DFT results

PBE gives trigonal Co1 Ni1 Ru1 (P3m1, no. 156) (cell parameters taken from RuIrCo) (remark: doubtful) a magnetic moment of 0.00 μB per atom.

RPBE predicts that hexagonal Co3 Pd1 (P-6m2, no. 187) has a magnetic moment of 1.39 μB per atom.

PBEsol gives tetragonal Co1 F3 K1 (P4/mmm, no. 123) (at p = 3 GPa) a magnetic moment of 0.00 μB per atom.

PBEsol predicts that cubic O6 Re1 Sr2 Ti1 (Fm-3m, no. 225) has a magnetic moment of 0.02 μB per atom.

r2SCAN gives tetragonal Co5 Fe2 (I4/mmm, no. 139) (-0.5% (001) biaxial strain) a magnetic moment of 2.07 μB per atom.

PBEsol predicts that CdMnO2 (R-3m) (-2.4% biaxial strain in the (0001) plane) has a magnetic moment of 1.24 μB per atom.

HSE06 gives tetragonal As1 O6 Pb2 V1 (P4/mmm, no. 123) a magnetic moment of 0.16 μB per atom.

PBEsol gives Co2WMoO8 (P2) a magnetic moment of 0.50 μB per atom.

r2SCAN gives Mn3Ni3Sn2 (Pm) (+2.4% uniaxial strain along [100], other dimensions held) a magnetic moment of 0.61 μB per atom. When unstrained Ni1.5Mn1.5Sn (alloy, Fm-3m) is measured, the saturation moment per atom is 1 μB (3 K, SQUID M(H) extrapolated from 7 T to zero field).

PBEsol predicts that orthorhombic Fe2 Mn1 (Fmmm, no. 69) (-1.5% (001) biaxial strain) has a magnetic moment of 1.59 μB per atom.

PBE predicts that tetragonal Ce1 Ga6 Pd1 (P4/mmm, no. 123) has a magnetic moment of 0.07 μB per atom. In experiments on it, the saturation moment per atom is 0.1375 μB (layered tetragonal, single crystal, in a saturating field, 2 K, SQUID magnetization).

rVV10 predicts that Co2Au3In3 (P3m1) (-3% uniaxial strain along [0001]) has a magnetic moment of 0.37 μB per atom.

rSCAN gives tetragonal Al2 Co1 Ir1 (P4/mmm, no. 123) (-2% uniaxial deformation along [110]) a magnetic moment of 0.09 μB per atom.

PBE gives hexagonal Co4 Sc1 Si1 (P-6m2, no. 187) a magnetic moment of 0.69 μB per atom.

PBE gives a nanosheet of S2 Te2 V1 W1 (cell parameters taken from WMoS2Te2) a magnetic moment of 0.07 μB per atom.

r2SCAN gives monoclinic Co1 Cr3 Fe2 O8 (Cm, no. 8) a magnetic moment of 0.03 μB per atom.